BaSnHf<sub>2</sub>O<sub>6</sub> (P4/mmm) by PW91 => atomic volume 14.5 Å³/atom
WSiC2 (P63mc), +3% biaxial strain in the (0001) plane, other dimensions held by PBE => calculated electronic band gap 0.00 eV
ZrNb3 (Cmmm), -2.4% biaxial strain in the (001) plane by PBEsol => near-Fermi-level density of states (DOS, window half-width ≈ 0.2 eV) 1.536 states/eV per atom, average v<sub>F</sub> 3.595 10⁵ m/s, E<sub>strained</sub> − E<sub>unstrained</sub> 7.211 meV per atom, avg. in-plane stress (+ = tension) -3.013 GPa
Ti<sub>2</sub>N<sub>2</sub>S (Cmc2<sub>1</sub>) by r2SCAN+rVV10 => calculated smallest valence-to-conduction band gap at the same k-point 1.675 eV
Y<sub>2</sub>ScInN<sub>4</sub> (C2/m), under biaxial strain of +2% in the (100) plane by r2SCAN+rVV10 => calculated smallest valence-to-conduction band gap at the same k-point 1.877 eV
CdScAlTe<sub>4</sub> (I-4) by LAK => calculated electronic band gap 1.61 eV
La<sub>2</sub>YAl<sub>3</sub>O<sub>9</sub> (Cmmm), +3.6% biaxial strain parallel to (001), zero out-of-plane strain by PBE => mean nearest-neighbour (NN) spacing 2.082 Å, minimum first-shell distance around La 2.732 Å, longest La–neighbour distance in the first coordination sphere 2.852 Å
C2 Ga1 V1 (No. 156), +2% (0001) biaxial strain by LDA (remark: doubtful: the average over energy may be far from the value at the Fermi level itself, and can even change the other way) => near-Fermi-level density of states (DOS, window half-width ≈ 0.4 eV) 0.382 states/eV per atom
Mg<sub>3</sub>CdZn<sub>2</sub>O<sub>6</sub> (Cm), under biaxial strain of +1% in the (001) plane by LAK => m<sub>e</sub>* 0.30 m_e
Cs<sub>2</sub>MoTlF<sub>6</sub> (Fm-3m) by PBE => density ρ 5.168 g cm⁻³, mean nearest-neighbour (NN) spacing 2.401 Å, lattice parameter along the a axis 9.562 Å, ⟨d⟩ from the Tl site to its 6 NNs 2.707 Å; vs expt.: density 5.32 g/cm³ (elpasolite, powder), a = 9.393 Å (diffraction)
RbAgGeF6 (P3m1), +1.6% uniaxial strain along [0001] by PBE => E<sub>strained</sub> − E<sub>unstrained</sub> -0.127 meV per atom, uniaxial tensile stress (negative in compression) 0.213 GPa
2H-SiGe by Tersoff (force field) => Voigt–Reuss–Hill shear modulus 56.95 GPa, E<sub>Hill</sub> 140.0 GPa, ΔE (vs. Pm phase) 0.94 meV per atom, isotropic Poisson ratio (VRH) 0.230, empirical-model Hv 8.599 GPa, longitudinal wave velocity of the polycrystalline aggregate 6.424 km/s
Pd2PtNiGe2 (P-6m2) by PBEsol => atomic volume 14.1 Å³/atom
Sn₂HfRuO₆ (P4/mmm, tetragonal) by WC => near-Fermi-level density of states (DOS, window half-width ≈ 0.2 eV) 0.402 states/eV per atom, electron spin polarization in an energy window around E<sub>F</sub> 7.88 %, largest single-site spin moment (m<sub>max</sub>) 0.595 μB
ZrTiSe<sub>4</sub> (P-4m2), at 2 gigapascals by r2SCAN => calculated smallest valence-to-conduction band gap at the same k-point 0.335 eV
Ge<sub>3</sub>S<sub>4</sub>Se<sub>2</sub>, 2D sheet, cell parameters taken from Sn<sub>3</sub>S<sub>4</sub>Se<sub>2</sub> by HSE06@PBE (remark: doubtful) => conduction band minimum below the vacuum level 5.67 eV
BaCaTi<sub>2</sub>O<sub>6</sub> (Imm2) by SevenNet-l3i5+D3(BJ) (machine-learned potential) => atomic volume 12.2 Å³/atom
In2AsBi (P-4m2) by PBEsol (remark: without LO-TO splitting) => highest Γ-point phonon frequency 152 cm⁻¹
TiSeTe (P3m1) by PET-MAD-S 1.6 (machine-learned potential) (remark: doubtful: it includes the strain energy of another functional's geometry) => heat of formation -1.05 eV/atom
SnGeIn<sub>4</sub>Te<sub>8</sub>, 2D sheet by PET-OMAD-S (machine-learned potential) => heat of formation -0.22 eV/atom
CoPt<sub>3</sub>Si<sub>4</sub> (Pm) by PET-OMat-S (machine-learned potential) => atomic volume 14.4 Å³/atom
SrZrO<sub>2</sub>Se (P4/mmm) by HSE06 => calculated smallest valence-to-conduction band gap at the same k-point 3.390 eV
K<sub>6</sub>ZnSe<sub>4</sub> (P6<sub>3</sub>mc), at 1 gigapascals by PBE => atomic volume 31.8 Å³/atom
CoSi (Pm-3m), cell parameters taken from OsSi by LDA (remark: without LO-TO splitting) => highest Γ-point phonon frequency 105 cm⁻¹; vs expt.: unstrained CoSi (P213): highest zone-centre phonon 420 cm⁻¹ (single crystal, infrared reflectivity)
NbMo<sub>3</sub>S<sub>8</sub> (Imm2), under biaxial strain of -1% in the (001) plane by PBE+D3(BJ) => lattice parameter along the a axis 3.157 Å, cell length b 23.59 Å, unit-cell edge length c 5.543 Å, density ρ 5.127 g cm⁻³, mean nearest-neighbour (NN) spacing 2.403 Å, minimum first-shell distance around Nb 2.427 Å
Y2ScAlN4 (R3m) by MACE-MPA-0 (machine-learned potential) => min. optical phonon freq. at Γ (imag. as negative) 111.2 cm⁻¹
K2CaC2O6 (R-3m), -0.5% biaxial strain in the (0001) plane by PBE => min. optical phonon freq. at Γ (imag. as negative) 55.11 cm⁻¹, one-third of the trace of the high-frequency dielectric tensor 2.521, directionally averaged long-wavelength refractive index 1.588, linear birefringence (e-ray index minus o-ray index) -0.175; vs expt.: unstrained K2CaC2O6 (R-3m): refractive index 1.605 (at 589 nm, in the basal plane)
CsInI₂ (P3̄m1, trigonal) by PBE => heat of formation -1.09 eV/atom
LiPtGa2 (Fm-3m) by r2SCAN => elastic constant C<sub>44</sub> 71.50 GPa, isotropic Poisson ratio (VRH) 0.359
Y<sub>3</sub>Sc<sub>2</sub>GaN<sub>6</sub> (P3m1) by PET-OMAD-S (machine-learned potential) => Voigt–Reuss–Hill shear modulus 93.18 GPa, E<sub>Hill</sub> 238.4 GPa, elastic constant C<sub>11</sub> 325.9 GPa, elastic constant C<sub>12</sub> 126.1 GPa, elastic constant C<sub>13</sub> 90.12 GPa, elastic constant C<sub>33</sub> 355.1 GPa
RbCa<sub>4</sub>AsO<sub>3</sub> (P-6m2) by PBE => lattice parameter along the a axis 7.429 Å, unit-cell edge length c 4.716 Å, density ρ 2.716 g cm⁻³, mean nearest-neighbour (NN) spacing 2.399 Å, minimum first-shell distance around O 2.191 Å, longest O–neighbour distance in the first coordination sphere 2.241 Å
GaAlN<sub>2</sub>O<sub>8</sub> (C2), under biaxial strain of -1.6% in the (001) plane by HSE06@PBE => calculated electronic band gap 6.28 eV